Task: estimate the PET-OMat-S (machine-learned potential) result for CrMoSb$_{4}$ in P2.
Answer: formation energy per atom 0.2 eV atom⁻¹

Q: What does DFT-PBE give for PtCo$_{2}$Fe$_{3}$ in Imma (biaxially strained by -0.5% in the (001) plane)?
A: The maximum distance from Co to its first-shell neighbors is 2.821 Å and the out-of-plane strain normal to (001) is 0.516 %.

Task: estimate the SevenNet-l3i5 (machine-learned potential) result for W$_{5}$Mo in Cmmm.
Answer: formation energy per atom 0.0 eV atom⁻¹

Q: What does GLLB-SC give for NbK$_{3}$O$_{8}$ in I-42m?
A: The computed direct gap E$_{g}$,dir is 5.509 eV.

Task: estimate the PW91 result for hexagonal CrSi$_{2}$.
Answer: atomic volume 12 Å^3/atom
Experiment gives it a volume of 12.02 Å³/atom (diffraction).

Task: estimate the PET-MAD-S 1.6+D3(BJ) (machine-learned potential) result for Ta$_{2}$Sc$_{5}$LuO$_{14}$ in C2 (+3.6% biaxial (001) strain at constant perpendicular cell length).
Answer: elastic strain energy 29.86 meV per atom and average in-plane stress (tensile positive) 10.46 GPa

Q: What does PBE0 give for HfZrTi2S8 in C222?
A: The computed energy band gap is 1.2 eV.

Q: What does DFT (LDA) give for SnSi$_{4}$C$_{5}$ in I-4m2 (biaxially strained by -1.5% in the (100) plane) (remark: doubtful)?
A: The CBM effective mass is 0.37 m_0.

Task: estimate the DFT-PBE result for PtTi$_{3}$Ge$_{4}$ in Pm.
Answer: atomic volume 17 Å^3/atom

Task: estimate the PBE0 result for TiLa$_{2}$PbO$_{6}$ in R-3.
Answer: computed direct gap E$_{g}$,dir 4.037 eV

Task: estimate the DFT-r2SCAN result for HgPb$_{3}$Te$_{4}$ in R3m.
Answer: reciprocal of the direction-averaged inverse hole effective mass 0.447 m_0

Q: What does DFT-PBE give for Al$_{3}$GaO$_{6}$ in Cm?
A: The formation energy per atom is -2.7 eV atom⁻¹.

Task: estimate the EAM (force field) result for AlCuPt in P3m1 (remark: doubtful: it relaxed to a cell whose proportions differ from the given one's by over 8%).
Answer: VRH shear modulus G 45.95 GPa, polycrystalline Young's modulus (Hill) 124.9 GPa, stiffness matrix element C11 236.1 GPa, stiffness matrix element C12 129.9 GPa, stiffness matrix element C13 96.81 GPa and stiffness matrix element C33 214.8 GPa

Task: estimate the GFN1-xTB (tight binding) result for NbSi$_{3}$C$_{2}$Ge$_{2}$ in Amm2 (remark: doubtful: it relaxed to a cell whose proportions differ from the given one's by over 8%).
Answer: lowest ω$_{opt}$(Γ) (< 0 if imaginary) 39.40 cm^-1

Q: What does DFT (LDA) give for orthorhombic PtSi in Pnma?
A: The atomic volume is 15 Å^3/atom.
When it is measured, the volume is 14.79 Å³/atom (diffraction).

Task: estimate the TPSS result for B$_{3}$AlP$_{2}$As$_{2}$ in R3m.
Answer: mean density of states in a window of roughly ±0.2 eV centred on E$_{F}$ 0.153 states/eV per atom